First-principles data

Formula, Symmetry, Case, Theory, Remark, Result, lab value
MgCdZnS₃, "R3m, No. 160", -, TPSS, -, formation energy -0.94 eV per atom, -
Li2PtO3, C2/m, -, DFT (r2SCAN), -, lowest optical phonon at the zone centre (negative if imaginary) 153.4 cm⁻¹; mean electronic relative permittivity 5.042; long-wavelength refractive index (mean over directions) 2.245, -
Mg2STe, R-3m, -, hybrid DFT (HSE06), -, calculated band gap 1.02 eV, -
wurtzite MgSe, P63mc, +2% biaxial strain in the (0001) plane, evGW0@PBEsol, -, calculated band gap 4.11 eV, "unstrained MgSe (zincblende, F-43m): band gap = 4.0 eV"
CN₂OS₂, "P2₁2₁2₁, No. 19", external pressure of 4 GPa, GW (G0W0 from PBEsol), -, calculated band gap 3.76 eV, -
wurtzite AlN, -, [0001]–[11-20] shear strain: +1.12%, r2SCAN+D3(BJ), -, energy relative to the unstrained cell 0.501 meV/atom; shear stress 1.388 GPa, -
RbBrCl2, R-3m, -, DFT (LDA), -, lowest optical phonon at the zone centre (negative if imaginary) 67.24 cm⁻¹; mean electronic relative permittivity 3.739; long-wavelength refractive index (mean over directions) 1.934; birefringence (extraordinary less ordinary index) 0.638, -
HfZr₂, "P6/mmm, No. 191", ε_biax = -1% in the (0001) plane, DFT (r2SCAN), -, calculated band gap 0.00 eV, "unstrained HfZr2 (phase not stated): band gap = 0 eV (a metal, no gap)"
GaAlN₂, "P-4m2, No. 115", "under biaxial strain of +1.6% in the (001) plane, other dimensions fixed", DFT (r2SCAN), -, calculated smallest direct gap 3.034 eV, -
Mo₄AlGeC₂, "P-6m2, No. 187", -, optPBE-vdW, -, formation energy -0.14 eV per atom, -
Ta₄Al₂CN, "P-3m1, No. 164", -, DFT (LDA), -, density of states within about 0.2 eV of the Fermi level 0.272 states/eV per atom, -
SiGe, P21, "-3% uniaxial strain along [100], other dimensions held", DFT (r2SCAN), without LO-TO splitting, highest zone-center phonon frequency 491 cm⁻¹, "Si0.5Ge0.5 (diamond-type random alloy, Fd-3m): highest zone-centre phonon = 490 cm⁻¹ (film, 300 K, Raman scattering)"
MgZn₅CdSe₇, "Cm, No. 8", -, evGW0@r2SCAN, -, calculated band gap 2.54 eV, -
InGa₆As₅Sb₂, "Imm2, No. 44", -, DFT (r2SCAN), -, formation energy -0.35 eV per atom, -
CuAl₅, "C2/m, No. 12", -, hybrid DFT (HSE06), -, density of states within about 0.2 eV of the Fermi level 0.360 states/eV per atom, -
CsRb₂TlCl₄, "P2/m, No. 10", -, DFT-PBEsol, doubtful, hole mass (harmonic mean over directions) 2.075 m_e, -
InGa₄P₅, "I-4m2, No. 119", -, DFT (r2SCAN), -, mean electron effective mass 0.27 electron masses, -
Ca4CuZn, P4/mmm, on the lattice of Ca4AuZn, SG4, -, density of states within about 0.2 eV of the Fermi level 0.959 states/eV per atom, -
HfZrPtS₆, "P3m1, No. 156", ε_biax = +2.25% in the (0001) plane, PET-OMAD-S+D3(BJ) (machine-learned potential), without LO-TO splitting, highest zone-center phonon frequency 342 cm⁻¹, -
Lu2ZrInO, P4/mmm, -, DFT-PBEsol, -, "elastic constant C33 140.7 GPa; elastic constant C44 35.95 GPa; Drude plasma energy (mean over directions) 3.865 eV; Drude plasma energy (in the basal plane) 3.970 eV; Drude plasma energy (along c) 3.646 eV; resistivity times mean free path, ρλ (mean over directions) 15.13 10⁻¹⁶ Ω m²", -
VMoSe2Te2, P-6m2, -, rVV10, -, volume 23.8 Å³ per atom, -
GePb₉, "R3m, No. 160", -, DFT-PBEsol, without LO-TO splitting, highest zone-center phonon frequency 159 cm⁻¹, -
In₃GaSe₄, "R3m, No. 160", -, HSE06+D3(BJ), -, calculated smallest direct gap 1.108 eV, -
Ga₄AlAs₃Sb₂, "R3m, No. 160", ε_biax = +2.4% in the (10-10) plane, GAM, "doubtful: differences from other cells or methods may come from unequal k-meshes, smearings or other settings; without LO-TO splitting", highest zone-center phonon frequency 312 cm⁻¹, -
SbSO3F, P21/m, -, r2SCANh+SOC, -, volume 16.7 Å³ per atom, -
Ta₂Ru₂NiCo₃, "C2/m, No. 12", -, DFT-PBEsol, -, bulk modulus 277 GPa, -
Ge₄S₂Se₅Te, "P3m1, No. 156", -, HSE06+D3(BJ), doubtful: it includes the strain energy of another functional's geometry, formation energy -0.17 eV per atom, -
Cu₅Ge, "R32, No. 155", -, mBEEF, -, volume 11.9 Å³ per atom, -
TiAu5, Cmmm, -, HSEsol, -, calculated band gap 0.00 eV, -
Cd₃ZnS₄, "P-43m, No. 215", external pressure of 1.5 GPa, PET-OMat-S (machine-learned potential), -, mean lattice thermal conductivity at 300 K 11.20 W/(m K); mean lattice thermal conductivity at 300 K with a single isotope of each element 11.75 W/(m K), -
Ag2CdSiSe4, I-42m, +1% uniaxial strain along [001], hybrid DFT (HSE06), -, "calculated smallest direct gap 1.452 eV; energy relative to the unstrained cell 0.266 meV/atom; uniaxial stress, positive in tension 0.332 GPa", -
Cu₂GaAlSe₄, "I-42m, No. 121", -, DFT-PBEsol, -, elastic constant C33 97.35 GPa; elastic constant C44 40.19 GPa; Poisson's ratio (Hill average) 0.321; longitudinal speed of sound in a polycrystal 4.616 km/s; transverse speed of sound in a polycrystal 2.368 km/s; elastic Debye temperature 284.6 K, -